Calculations on NbOsGe (F-43m) with r2SCAN yield an atomic volume of 18.0 Å3/atom.

With r2SCAN, we obtain for CuMnVO4 (Cmcm) an atomic volume of 11.4 Å3/atom. Experimentally, it has a volume of 11.67 Å³/atom (293 K, diffraction).

Calculations on LaCo2 (P6/mmm) with r2SCAN yield an atomic volume of 19.8 Å3/atom.

Calculations on BaLaGa3O7 (Cmm2) with r2SCAN yield an atomic volume of 15.1 Å3/atom.

With HSE06, we obtain for Cd3ZnS4 (Pmn21) an atomic volume of 24.0 Å3/atom.

With r2SCAN+rVV10, we obtain for HgCd2TeSe2 (Cmc21) an atomic volume of 30.5 Å3/atom.

With r2SCAN+rVV10, we obtain for BiSb3Te3S3 (Cm) an atomic volume of 29.8 Å3/atom.

Calculations on Lu2MgTe4 (P2/m) with r2SCAN+rVV10 yield an atomic volume of 30.6 Å3/atom.

With r2SCAN, we obtain for Ca3Pt4Al7 (Immm) an atomic volume of 19.1 Å3/atom.

Calculations on InSiSe3 (P-31m) with vdW-DF3-opt2 yield an atomic volume of 24.9 Å3/atom.

With r2SCAN, we obtain for MgSe2O5 (Pbcn) an atomic volume of 13.4 Å3/atom.

Calculations on Y2Ni2In (Cmmm) with r2SCAN+rVV10 yield an atomic volume of 20.1 Å3/atom.

With PBEsol, we obtain for NbCrSi (P-62m) an atomic volume of 13.7 Å3/atom.

Calculations on Nb2Be3Si (Fmmm) with LAK yield an atomic volume of 12.4 Å3/atom.

With r2SCAN, we obtain for TmNiSi2 (Cmcm) an atomic volume of 15.6 Å3/atom.

Calculations on V2Cu (P21/m) with r2SCAN yield an atomic volume of 12.8 Å3/atom.

With r2SCAN, we obtain for SrLa2WO7 (P21/c) an atomic volume of 14.2 Å3/atom.

Calculations on Y4Pt3 (I-43d) with PBEsol yield an atomic volume of 22.9 Å3/atom.

With r2SCAN+rVV10, we obtain for Ag2ZnSiS4 (Pc) an atomic volume of 20.5 Å3/atom.

Calculations on AuSbTe (C2/m) with r2SCAN+rVV10 yield an atomic volume of 27.1 Å3/atom.

With r2SCAN+rVV10, we obtain for BiIn4Te3 (I4/mmm) an atomic volume of 29.7 Å3/atom.

Calculations on Nd3SbO7 (Cmcm) with r2SCAN yield an atomic volume of 14.6 Å3/atom.

Calculations on AgIn (Pnma) with r2SCAN yield an atomic volume of 20.8 Å3/atom.

With r2SCAN, we obtain for Ba4TeSCl4 (Pmn21) (no spin) an atomic volume of 34.5 Å3/atom.